compound, symmetry, theory, remark, volume [Å³/atom], lab value
2H-WTe2, P63/mmc, rev-vdW-DF2, -, 25.6, -
ThAl2, P6/mmm, r²SCAN+rVV10, -, 23.3, volume = 23.13 Å³/atom (diffraction)
Hf3As2S3, P-62m, GGA-PBE, -, 20.7, -
cubic antiperovskite Ca3GeO, Pm-3m, r²SCAN, -, 21.0, volume = 21.14 Å³/atom (diffraction)
AlGeSr, P-6m2, r²SCAN, -, 25.5, -
Sr2ZrTiO6, I4/m, rigid-ion Morse (force field), -, 13.1, -
wurtzite AlP, -, r²SCAN+D3(BJ)-ATM, -, 20.4, -
C3Ge3Si2, R3m, optB88-vdW, -, 14.4, -
BaO6SrZr2, P4/mmm, GGA-PBEsol, doubtful, 14.3, -
Ag2In2Li, R-3m, r²SCAN, -, 19.4, -
O6RuTiV2, R3, GGA-PBE, -, 10.3, -
TaNbN2, Imm2, MACE-MPA-0 (machine-learned potential), -, 10.9, -
BaTeO3, P21/m, r²SCAN, -, 18.7, volume = 18.76 Å³/atom (diffraction)
Cd2SSe3Zn2, Fmm2, Stillinger-Weber (force field), -, 24.4, -
SbI3F8, P-1, SevenNet-0+D3(BJ) (machine-learned potential), -, 21.6, -
Hf3Ni2Si3, Cmcm, SevenNet-l3i5 (machine-learned potential), -, 15.3, volume = 15.35 Å³/atom (diffraction)
CsF3In, Fm-3m, PET-MAD-S 1.6 (machine-learned potential), -, 20.7, -
Hf2S6Zr, C2/m, SevenNet-l3i5+D3(BJ) (machine-learned potential), -, 21.8, -
CHf4N, Cmmm, LDA, -, 15.1, -
Ag2Bi2Cs3K, Pm, GGA-PBEsol, -, 40.0, -
AsGaInP, P3m1, GFN1-xTB (tight binding), -, 24.4, -
C54 Si2Ti, Fddd, r²SCAN, -, 14.0, volume = 14.14 Å³/atom (diffraction)
GePd2Si, Pmn2_1, GGA-PBEsol, -, 15.2, -
L12 Ni3Pd, Pm-3m, GGA-PBEsol, -, 11.5, -